Q: What does r2SCAN give for AgCuAlInTe4 [I-4]?
A: The cell length a is 6.236 Å, the c is 12.53 Å, the ρ_calc is 5.615 g cm⁻³ and the avg. NN distance r_NN is 2.642 Å.

Q: What does HSE06 give for Ba4HgPb2 [R-3m] (on the lattice of Sr4HgPb2)?
A: The computed minimum direct energy gap is 0.618 eV.

Q: What does r2SCAN give for tetragonal manganese iridium copper germanide MnIr4CuGe2 [#123] (remark: not the ground state)?
A: The enthalpy of formation is -0.21 eV per atom.

Q: What does LDA give for cotunnite HfO2 [#62]?
A: The computed minimum direct energy gap is 3.356 eV.
When HfO2 (monoclinic, P21/c) is measured, the smallest direct gap is 5.61 eV (powder, 300 K, diffuse reflectance).